First-principles data

Crystal & Space group & System & experiment & Theory & Calculated band-gap energy [eV] \\
\hline
PtNi2Ge4 & R-3m, no. 166 & - & - & PBEsol+DMFT & 0.0 \\
MgHf4N5 & - & (001) film, about 9 Å thick ({100} on the underlying cubic axes), with Cd for the outermost Mg & - & PBEsol & 0.0 \\
CoPtAl2 & P4/mmm & - & - & r2SCAN+rVV10 & 0.0 \\
IrPd2Te6 & P-31m & (10-10) surface, 18.5 Å film & - & HISS & 0.0 \\
Ba2IrO3 & Immm & (010) surface, 4.0 Å film & - & r2SCAN+D3(BJ) & 0.0 \\
Sr2Ca2Bi2S(100) surface & I4/mmm, no. 139 & 5.2-Å-thick slab & - & HSE12 & 1.7 \\
Fe2HfF8 & I-42m, no. 121 & - & - & PBEsol+U & 2.8 \\
GaAl3P3As(11-20) surface & P3m1, no. 156 & 7.8-Å-thick slab & - & HISS & 2.8 \\
diiron boride (Fe2B) & I4/mcm, no. 140 & (100) facet, 10.0-Å-thick slab & bulk Fe2B (I4/mcm): band gap = 0 eV (a metal, no gap) & PBEsol & 0.0 \\
Li4Cd2Si2SeS5Te2 & P1, no. 1 & - & - & HSE12 & 3.0 \\
Cr2Ir3Rh9Pd2 & Fmm2, no. 42 & - & - & PBEsol+DMFT & 0.0 \\
NbWMo2C2(001) surface & P2_1, no. 4 & 18.2-Å-thick slab & - & optB88-vdW & 0.0 \\
platinum monoboride (PtB) & P-3m1, no. 164 & (10-10) facet, 15.9-Å-thick slab & - & r²SCAN & 0.0 \\
Ag2Al & P4/nmm, no. 129 & - & - & v2-sregTM & 0.0 \\
Ti2Ni & - & (101) thin film, slab thickness ca. 14 Å, Miller indices {310} referred to the underlying cubic lattice & - & PBEsol & 0.0 \\
Al2MoO6 & P4_2/mnm, no. 136 & - & - & LAK & 1.5 \\
Y8Al & I4/mmm & - & - & AM05 & 0.0 \\
TlInZrBr6 & R3, no. 146 & - & - & TASK & 3.1 \\
MgLaPd2Ge2(10-10) surface & P-3m1, no. 164 & 11.2-Å-thick slab & - & HSE06 & 0.0 \\
CaHg2 & P6/mmm & (11-20) surface, 7.3 Å film & - & HSEsol & 0.0 \\
SnTiO3 & P2_1/m, no. 11 & - & SnTiO3 (R-3): band gap = 1.82 eV (powder, diffuse reflectance) & PBEsol+U & 2.4 \\
MgAuIn(110) surface & F-43m, no. 216 & 4.5-Å-thick slab & - & HSE06 & 0.0 \\
SrPtGa3(100) surface & I4mm, no. 107 & 8.7-Å-thick slab & - & r²SCAN & 0.0 \\
Ca2Cu2Si & C2/c, no. 15 & - & - & r²SCAN & 0.0 \\
SrMgZnGe2 & F222, no. 22 & - & - & OFR2 & 0.0 \\
BaSr3Sn2Te6 & P1, no. 1 & - & - & r²SCAN & 1.8 \\
Mg2Ru2P(100) surface & P4/mbm, no. 127 & 6.0-Å-thick slab & - & LDA & 0.0 \\
Rb2LaInO4 & P2/m & - & - & PBEsol & 1.8 \\
Sc2Ni3Si(10-10) surface & P6_3/mmc, no. 194 & 4.3-Å-thick slab & - & r2SCAN+rVV10 & 0.0 \\
mercury sulfide (HgS) & P4_2/mnm, no. 136 & (110) facet, 12.7-Å-thick slab & bulk HgS (α (trigonal)): band gap = 2.0 eV & HSE06 & 1.3 \\
Sc4HfN4 & R-3m & - & - & HSE03 & 0.0 \\
LaO2 & Amm2 & (010) surface, 7.4 Å film & - & PBEsol & 1.7 \\